[HISS] Ca1 N2 Si1 (#122), P = 15 GPa: calculated E_gap = 6.31 eV [lab value: Ca1 N2 Si1 (Pbca) at ambient pressure: optical gap 4.5 eV (at an unstated temperature, by diffuse reflectance)]
[r2SCAN+SOC] Al2 Ga1 Ir6 Zn3 (#71), [001]–[010] shear strain: +1.2%: calculated E_gap = 0.00 eV
[DSH] F1 Te1 Y1 (#186): calculated E_gap = 2.58 eV
[r2SCAN0+SOC] Al1 B1 Ga2 N4 (#160): calculated E_gap = 5.22 eV
[HSE06 hybrid DFT] Cu2 Ge1 Te4 Zn1 (#82), uniaxial strain ∥ [100]: +2%: calculated E_gap = 0.51 eV
[HSE06 hybrid DFT] Ba5P4 (Cmce), +3% biaxial strain in the (001) plane: calculated E_gap = 1.59 eV
[DFT (PBEsol)] Cu2 Y2 Zn1 (#71), using the Y₂Pt₂Zn cell parameters: calculated E_gap = 0.00 eV
[rMS-RPBEl] Ir6 Nb1 W1 (#187): calculated E_gap = 0.00 eV